| compound | space group | case | experiment | functional | remark | calculated energy band gap [eV] |
|---|---|---|---|---|---|---|
| Zn4S3Se | Amm2, no. 38 | - | - | r²SCAN+rVV10 | - | 0.30 |
| Sc2CoAl | P4/mmm, no. 123 | - | - | HISS | - | 0.00 |
| ScAgSe2 | P3m1, no. 156 | - | - | GW (G0W0@r²SCAN) | - | 2.40 |
| Zr3NbCN3 | P4/mmm, no. 123 | - | - | HSE06 hybrid DFT | - | 0.00 |
| Cs2AuBi | Cmcm, no. 63 | +3% biaxial strain in the (001) plane, other dimensions held | - | WC | - | 0.63 |
| FeGaAl | I4mm, no. 107 | at 8 GPa | - | DFT-LDA | - | 0.00 |
| InAl4BP6 | Cm, no. 8 | - | - | r2SCAN meta-GGA | - | 1.06 |
| Rb2NiF5 | P4/mmm, no. 123 | spins ferromagnetic | - | HSE06 hybrid DFT | - | 2.69 |
| MgCd2Zn4Te7 | R3m, no. 160 | +1.5% biaxial strain in the (0001) plane, other dimensions held | - | HSE06 hybrid DFT | - | 1.70 |
| Hg3WN4 | I-42m | - | - | HSE06 hybrid DFT | - | 0.78 |
| CsY5S8 | C2/m, no. 12 | -3.6% biaxial strain in the (001) plane, other dimensions held | - | HSE06 hybrid DFT | - | 2.89 |
| Mo3Al | Fm-3m, no. 225 | on the lattice of Fe3Al | unstrained Mo3Al (Pm-3n): band gap 0 eV (a metal, no gap) | GGA-PBEsol | - | 0.00 |
| Pt7Cu | Fm-3m, no. 225 | +3% biaxial strain in the (001) plane | - | N12-SX | - | 0.00 |
| SrHfO3 (strontium hafnate) | I4/mcm, no. 140 | on the lattice of SrTiO3 | unstrained SrHfO3 (cubic perovskite, Pm-3m): band gap 6.1 eV | GGA-PBEsol | - | 4.30 |
| AgAu2Pb | Cmc21, no. 36 | -2.25% biaxial strain in the (100) plane | - | HSE06 hybrid DFT | - | 0.00 |
| Pd3Sn4 | C2/m, no. 12 | - | - | SCAN | - | 0.00 |
| Ti5Al11 | P4mm, no. 99 | +1.2% uniaxial strain along [110] | - | optB88-vdW | - | 0.00 |
| MnBGe | P21/m, no. 11 | on the lattice of MnBSi | - | HISS | doubtful | 0.72 |
| Ti3NbSe3Te5 | P3m1, no. 156 | - | - | HSE06 hybrid DFT | - | 0.00 |
| NiV2Se6 | C2/m, no. 12 | - | - | HISS | - | 0.00 |
| BaCdAsF | P4/nmm, no. 129 | - | - | r2SCAN meta-GGA | - | 1.31 |
| Hf2WS5Te | P3m1, no. 156 | - | - | r²SCAN+rVV10 | - | 0.00 |
| RbInBiH | P3m1, no. 156 | on the lattice of CsInBiH | - | r²SCANh | doubtful | 0.52 |
| CrCo2 | Pnma | - | - | r2SCAN meta-GGA | - | 0.00 |